Simulation summary

[SevenNet-0 (machine-learned potential)] cubic perovskite barium zirconate: atomic volume = 15.4 Å³ per atom [expt.: volume = 14.73 Å³/atom (diffraction)]
[DFT (PBE)] monoclinic LiSbSe2 (Cm, monoclinic), (010) slab, 8.6 Å film: specific surface energy = 0.18 J m⁻²
[DFT (PBE)] FeCo2Ni2 (I4/mmm), (110) surface, 3.5 Å film: specific surface energy = 2.28 J m⁻²
[DFT (r2SCAN)] W2B (I4/mcm), (101) surface, 7.2 Å film: work function Φ = 4.29 eV
[DFT (PBEsol)] monoclinic Hf2Zr3NbN6 (P2/m, monoclinic), substitutional O impurity at the N site (next to 1 Hf, 1 Nb and 4 Zr), 1 in 12: a = 5.539 Å, unit-cell parameter b = 3.190 Å, c-axis lattice parameter = 7.773 Å, average bond length at the dopant site (6 nearest neighbors) = 2.315 Å, change in average atomic volume = 0.090 %
[DFT (PBE)] rock-salt yttrium bismuthide (Fm-3m, cubic): density of electronic states g(E) within roughly 0.2 eV on either side of the Fermi level = 0.150 states/eV per atom, Fermi velocity averaged over the Fermi surface = 6.967 10⁵ m/s
[AM05] orthorhombic ordered NiGe0.5Si0.5 (Pmn2_1, orthorhombic), (100) slab, 8.5 Å film: density of electronic states g(E) within roughly 0.2 eV on either side of the Fermi level = 0.482 states/eV per atom
[hybrid DFT (HSE06)] BiSb3Se3Te3, atomically thin sheet: theoretical widest gap in the density of states around E_F = 0.986 eV, theoretical energy separation between the highest filled and lowest empty states = 0.986 eV
[DFT (PBEsol)] Ni3Sn-type Mg0.75Cd0.25, (10-11) slab, 7.4 Å film: work function Φ = 3.79 eV
[MACE-MPA-0 (machine-learned potential)] cubic LiRuGa2 (Fm-3m, cubic), (110) slab, 6.4 Å film: specific surface energy = 0.93 J m⁻²
[DFT (LDA)] rhombohedral Sb2SeTe2 (R3m, rhombohedral), atomically thin sheet, 2 layers: cleavage energy E_cl = 0.38 J m⁻²
[DFT (r2SCAN)] antifluorite magnesium stannide, (110) slab, 14.3 Å film: theoretical lowest direct bandgap = 0.430 eV [expt.: bulk Mg2Sn (Fm-3m): smallest direct gap = 1.2 eV]
[DFT (PBEsol)] ScInN2 (R-3m), neutral Sc-on-In antisite, 32-atom cell: theoretical widest gap in the density of states around E_F = 1.011 eV, theoretical energy separation between the highest filled and lowest empty states = 1.011 eV
[PBE+D3(BJ)] monoclinic zinc metastannate (C2/m, monoclinic) (remark: doubtful): hole effective mass m_h* harmonically averaged over directions = 2.872 m0
[PBEsol+D3(BJ)] Al2Ga4Se3S3 (Cm) (remark: doubtful): CBM effective mass = 0.42 m0
[DFT (r2SCAN)] orthorhombic NiIrSi2 (Pmn2_1, orthorhombic), (100) slab, 5.2 Å film: work function Φ = 4.89 eV
[hybrid DFT (HSE06)] orthorhombic ordered Hf0.5Ti0.5O2 (Pmc2_1, orthorhombic): theoretical widest gap in the density of states around E_F = 4.110 eV, theoretical energy separation between the highest filled and lowest empty states = 4.110 eV [expt.: Hf0.5Ti0.5O2 (orthorhombic, Pbcn): optical gap = 3.42 eV (film, as deposited, indirect allowed transition, XPS Hf:Ti 0.48:0.52, optical absorption)]
[SevenNet-0 (machine-learned potential)] orthorhombic NbZrZn2 (Cmm2, orthorhombic): atomic volume = 17.7 Å³ per atom
[HSE06@PBE] monoclinic ordered Cd0.5Zn0.5Cl2 (C2/m, monoclinic), atomically thin sheet, 2 layers: theoretical VBM–CBM gap = 5.21 eV
[PET-OMAD-S (machine-learned potential)] tetragonal BaSrZr2O6 (I-42m, tetragonal), (100) slab, 11.8 Å film: specific surface energy = 1.15 J m⁻²
[LDA (VWN)] magnesium oxide, substitutional Sb impurity at the Mg site, 1 in 16: net spin magnetic moment per cell = 0.930 Bohr magnetons, maximum atom-resolved spin moment = 0.203 Bohr magnetons
[DFT (PBEsol)] tetragonal HfZrSiGeO8 (I-4, tetragonal): atomic volume = 10.0 Å³ per atom
[MACE-MPA-0 (machine-learned potential)] MoS2, neutral S vacancy in a sheet, 36-atom cell, Mo-rich: E_f = 1.17 eV
[PBE+D3(BJ)] orthorhombic NbW3Se8 (Pmm2, orthorhombic): density of electronic states g(E) within roughly 0.4 eV on either side of the Fermi level = 0.267 states/eV per atom
[DFT (r2SCAN)] Be2Ir4GaAl (R-3m), Si substituting for Al, 1 in 4: a = 4.110 Å, c-axis lattice parameter = 20.16 Å, average bond length at the dopant site (8 nearest neighbors) = 2.476 Å, change in average atomic volume = -0.480 %
[DFT (LDA)] body-centered tetragonal indium: density of electronic states g(E) within roughly 0.4 eV on either side of the Fermi level = 0.423 states/eV per atom
[RPBE] RhBi, film with its surfaces parallel to the (10-10) planes, about 7 Å thick: work function Φ = 3.98 eV
[DFT (PBE)] Fe (Fm-3m), (001) surface, 3.4 Å film (remark: doubtful): maximum atom-resolved spin moment = 2.704 Bohr magnetons
[DFT (PBE)] orthorhombic TaWMo (Fmm2, orthorhombic), (010) slab, 11.3 Å film: density of electronic states g(E) within roughly 0.2 eV on either side of the Fermi level = 0.730 states/eV per atom
[DFT (PBE)] GeSi5N8 (Pm), O substituting for N (site 1 of 8), 12.5% O: net spin magnetic moment per cell = 1 Bohr magnetons, maximum atom-resolved spin moment = 0.326 Bohr magnetons
[DFT (r2SCAN)] monoclinic Bi2Sb2S3Te3 (Cm, monoclinic): hole effective mass m_h* harmonically averaged over directions = 0.240 m0
[optB88-vdW] hexagonal NbWS4 (P-6m2, hexagonal), substitutional Ta impurity at the Nb site, 11.1% Ta: density of electronic states g(E) within roughly 0.4 eV on either side of the Fermi level = 0.353 states/eV per atom